DFT results

SnLiKS2 (C2/m), at p = 3 GPa by DFT (PBEsol) (remark: without LO-TO splitting) => highest optical phonon frequency at Γ 488 cm-1
Cd2STe (Pmn2_1), at p = 2 GPa by hybrid DFT (HSE06) (remark: without LO-TO splitting) => highest optical phonon frequency at Γ 282 cm-1
La2SrS2F4 (I4/mmm), ε_biax = -1% in the (001) plane by hybrid DFT (HSE06) => lattice parameter along the a axis 4.014 Å, c-axis length 19.97 Å, ρ 5.220 g/cm^3, average nearest-neighbor distance ⟨dNN⟩ 2.607 Å, shortest S nearest-neighbour distance 2.937 Å, maximum distance from S to its first-shell neighbors 3.197 Å
Be2HgCd2S5 (R3m) by GAM => directionally averaged hole effective mass (harmonic mean) 0.650 m₀
1T-VSe2 (P-3m1), +4.5% shear strain between [1-100] and [11-20] by BEEF-vdW (remark: without LO-TO splitting) => highest optical phonon frequency at Γ 319 cm-1
CuSiO3 (Pmma), ε_[010] = +1.5%, uniaxial by rVV10 (remark: not the ground state) => mean atomic volume 11.9 Å3/atom; vs experimental value: unstrained CuSiO3 (R-3): volume 15.50 Å³/atom (diffraction)
SnNiLa (P6_3/mmc) by DFT (r2SCAN) (remark: doubtful: it relaxed to a cell whose proportions differ from the given one's by over 8%) => bulk modulus K 76 GPa
W3Ge4Si2 (C222) by hybrid DFT (HSE06) (remark: doubtful) => calculated band-gap energy 0.34 eV
L12 Pt3Co, +3% biaxial strain parallel to (001), zero out-of-plane strain by DFT (r2SCAN) => electronic density of states near the Fermi level (within about 0.2 eV) 0.819 states/eV per atom, Fermi-surface average of vF 3.998 10⁵ m/s, spin polarization around the Fermi energy -11.45 %, maximum site-projected spin moment 2.340 μ_B, strain energy 39.14 meV atom⁻¹, average in-plane stress (tensile positive) 13.26 GPa; vs experimental value: unstrained Pt3Co (Cu3Au type, Pm-3m): ordered moment 1.64 μB (for Co, atomically ordered)
TaGaAl2 (I4/mmm) by AM05 => electronic density of states near the Fermi level (within about 0.2 eV) 0.151 states/eV per atom, Fermi-surface average of vF 4.001 10⁵ m/s
CuAlCl4 (I-4) by SOGGA (remark: without LO-TO splitting) => highest optical phonon frequency at Γ 471 cm-1
MgK2SiS4 (I-42m) by DFT (PBEsol) => Debye temperature from elastic constants 301.6 K
AgPdTi4 (Cmmm) by SevenNet-0 (machine-learned potential) => mean atomic volume 16.9 Å3/atom
Hg6S2Te3Se (P1) by r²SCAN+rVV10 => mixing energy relative to Hg3SSe2 and Hg3STe2 in the Cmc21 structure 2.958 meV atom⁻¹
Ti2SrBaN4 (I-4) by r²SCAN+D3(BJ)-ATM => E_f -1.51 eV atom⁻¹
Ni2Nb (Fd-3m) by hybrid DFT (HSE06) (remark: without LO-TO splitting) => highest optical phonon frequency at Γ 385 cm-1
Bi2SnSr2 (Cmc2_1) by DFT (PBEsol) => frequency of the lowest Γ-point optical mode (negative values denote imaginary frequencies) 24.20 cm-1
Ti2TaHfN4 (Cmmm) by DFT (LDA) => mean atomic volume 10.0 Å3/atom
PdCa3Ba (I4mm) by DFT (PBEsol) => elastic constant C44 9.43 GPa, Poisson's ratio (Hill) 0.260, isotropic aggregate VP 3.256 km s⁻¹, polycrystalline transverse sound velocity 1.854 km s⁻¹, Debye temperature from elastic constants 182.8 K
InScRb2I4Br2 (P-1) by DFT (r2SCAN) (remark: doubtful) => electron effective mass m* 1.16 m₀
MnV3Ti2 (R-3m) by hybrid DFT (HSE06) => mean atomic volume 13.9 Å3/atom
BaSi2 (P6/mmm), ε_[11-20] = +1%, uniaxial by DFT (r2SCAN) => mean atomic volume 25.1 Å3/atom; vs experimental value: unstrained BaSi2 (P6/mmm): volume 26.87 Å³/atom (diffraction)
Ti4Al2O11 (P-1) by HSE06+D3(BJ) (remark: without LO-TO splitting) => highest optical phonon frequency at Γ 1001 cm-1
Mo3TiS6Te2 (P3m1) by HSE06+D3(BJ) => frequency of the lowest Γ-point optical mode (negative values denote imaginary frequencies) 23.16 cm-1